Calculated properties

Ba2MnTaO6 [I4/mmm] was studied in a Pourbaix diagram (r2SCAN+U, with tabulated energies of ions and oxides), where its maximum percentage of non-O, non-H atoms lost to dissolution or gas evolution at pH 0 from 1.23 to 1.8 V equals 75 %, its volume of O-bearing solid corrosion products normalised to the parent volume where the parent is least stable in the 1.23 to 1.8 V window at pH 0 equals 0.3 and its highest energy above the Pourbaix hull at pH 0 for potentials from 1.23 to 1.8 V equals 0.48 eV/atom. Within a Pourbaix diagram (r2SCAN+rVV10, with tabulated energies of ions and oxides), manganotapiolite (Ta2MnO6) is found to have a maximum percentage of non-O, non-H atoms lost to dissolution or gas evolution at pH 0 from 1.23 to 1.8 V of 33 %, a volume of O-bearing solid corrosion products normalised to the parent volume where the parent is least stable in the 1.23 to 1.8 V window at pH 0 of 0.8 and a highest energy above the Pourbaix hull at pH 0 for potentials from 1.23 to 1.8 V of 0.25 eV/atom. HfMnO4 [P2/c, #13] was studied in a Pourbaix diagram (r2SCAN+rVV10, with tabulated energies of ions and oxides), where its maximum percentage of non-O, non-H atoms lost to dissolution or gas evolution at pH 0 from 1.23 to 1.8 V equals 100 %, its volume of O-bearing solid corrosion products normalised to the parent volume where the parent is least stable in the 1.23 to 1.8 V window at pH 0 equals 0.0 and its highest energy above the Pourbaix hull at pH 0 for potentials from 1.23 to 1.8 V equals 0.17 eV/atom. WHfNiO6 [P42nm, #102] was studied in a Pourbaix diagram (r2SCAN+U, with tabulated energies of ions and oxides), where its maximum percentage of non-O, non-H atoms lost to dissolution or gas evolution at pH 0 from 1.23 to 1.8 V equals 67 %, its volume of O-bearing solid corrosion products normalised to the parent volume where the parent is least stable in the 1.23 to 1.8 V window at pH 0 equals 0.5 and its highest energy above the Pourbaix hull at pH 0 for potentials from 1.23 to 1.8 V equals 0.14 eV/atom.